DFT results

crystal, symmetry, case, measured, theory, remark, result
ScGaAl2N4, "P3m1, No. 156", pressure: 3 GPa, -, GGA-PBEsol, without LO-TO splitting, highest-frequency Γ mode without LO–TO splitting 773 cm-1
Ba2CaPbS4, "P2/m, No. 10", -, -, GGA-PBEsol, -, formation enthalpy -1.75 eV per atom
HfTiSe4, "P2/m, No. 10", pressure: 4 GPa, -, optB88-vdW, -, volume 21.7 A^3/atom
PtCoO2 delafossite, -, "(10-10) biaxial strain, ε = -1.5%", -, r2SCAN+SOC, -, volume 10.0 A^3/atom
Ca4As2BrI, "R-3m, No. 166", +1.5% [11-20]/[1-100] shear strain, -, r²SCAN, -, ε(0) 12.3
Sc2CrN3, "I4/mmm, No. 139", -, -, MN15-L, not the ground state, net magnetic moment μ 0.50 Bohr magnetons per atom
zinc-blende BeS, "F-43m, No. 216", -, bulk modulus 105 GPa, AFQMC, -, bulk modulus K 101 GPa
NaLi2MoF6, R-3, -3% uniaxial strain along [0001], -, r²SCAN, -, net magnetic moment μ 0.30 Bohr magnetons per atom
Zr8Pt2CuNi, "I4/mmm, No. 139", -, -, GGA-PBEsol, -, polycrystalline P-wave velocity 4.697 km/s; shear sound speed (polycrystalline) 2.304 km/s; θD from the mean sound velocity 288.9 K
Rh2GaGe, Fm-3m, on the lattice of Co2GaGe, -, HSE, -, calculated electronic band gap 0.00 eV
LiCd2GaO4, "I-42m, No. 121", -, -, MACE-MPA-0 (machine-learned potential), -, volume 14.1 A^3/atom
BaZn2GaGe, "I-4m2, No. 119", constrained to the BaAu2GaGe lattice, -, GGA-PBEsol, -, electrical resistivity at 300 K 39.5 micro-ohm cm
VGe2, "I4/mmm, No. 139", -, -, LDA (VWN), -, mean density of states in a window of roughly ±0.2 eV centred on EF 0.439 states/eV per atom; average Fermi velocity 4.758 10⁵ m/s
Sc2CrMn2Fe, "C2/m, No. 12", -, -, vdW-DF-cx, doubtful, net magnetic moment μ 0.51 Bohr magnetons per atom
BaCa5Si2O2, "Imm2, No. 44", -, -, r²SCAN, -, mass density 3.118 g/cm³; ⟨dNN⟩ 2.553 angstrom; lattice parameter along the a axis 6.777 angstrom; unit-cell edge length b 9.865 angstrom; unit cell dimension c 6.785 angstrom; mean bond length at the Ca site for 2-fold coordination 2.406 angstrom
pyrochlore Lu2Ti2O7, Fd-3m, at 4.5 GPa, -, GGA-PBEsol, -, volume 11.0 A^3/atom
Cs2PdH4, "P42/mnm, No. 136", "ε_[001] = +1.2%, uniaxial", -, optB88-vdW, -, calculated electronic band gap 2.97 eV
AgCuZnSiS4, "I-4, No. 82", -, -, rSCAN, -, volume 19.2 A^3/atom
Ca2SCl2, "P-3m1, No. 164", -, -, optB88-vdW, -, min. optical phonon freq. at Γ (imag. as negative) 93.27 cm-1
TiVRu2Si4, "P4/mmm, No. 123", constrained to the TiVNi2Si4 lattice, -, HSE, doubtful; without LO-TO splitting, highest-frequency Γ mode without LO–TO splitting 451 cm-1
Ti6Al3C2N, Cm, +2.4% biaxial strain in the (010) plane, -, HSE, -, volume 14.0 A^3/atom
FeNi3Al4, "P4/mmm, No. 123", -, -, EAM (force field), -, volume 13.3 A^3/atom
ZrRh2Pd, "P4/mmm, No. 123", -, -, PET-OMAD-S (machine-learned potential), -, formation enthalpy -0.74 eV per atom
KCl2F, P4/mmm, on the lattice of RbCl2F, -, r²SCAN, doubtful: two programs disagree under PBEsol, ε(0) 16.5
HgMn3SeTe3, "P3m1, No. 156", -, -, r²SCAN, not the ground state, min. optical phonon freq. at Γ (imag. as negative) 20.85 cm-1
CdI2-type HfSe2, -, "(0001) biaxial strain, ε = -3.6%", -, LDA, -, volume 21.9 A^3/atom
MnGeO3, "Pmma, No. 51", -, -, LDA, not the ground state; doubtful: it includes the strain energy of another functional's geometry, formation enthalpy -1.65 eV per atom
PtPd3, "P-6m2, No. 187", -, -, GGA-PBEsol, -, "mean density of states in a window of roughly ±0.2 eV centred on EF 2.166 states/eV per atom; average Fermi velocity 2.540 10⁵ m/s; ħω_p (directional average) 6.148 eV; ab-plane unscreened plasma frequency 6.624 eV; free-carrier plasma energy in the c direction 5.061 eV; product of resistivity and electron mean free path, averaged over directions 4.521 10⁻¹⁶ Ω m²"
FrCs3Br4Cl4, Amm2, -, -, r²SCAN, -, formation enthalpy -1.59 eV per atom
Zr2Au3In2, "R-3m, No. 166", -, -, BEEF-vdW, -, volume 22.6 A^3/atom
PbO2, C2/m, -, -, WC, -, mean density of states in a window of roughly ±0.2 eV centred on EF 0.142 states/eV per atom
Ba4TeSI2, P2/m, -, -, optB88-vdW, -, calculated electronic band gap 0.00 eV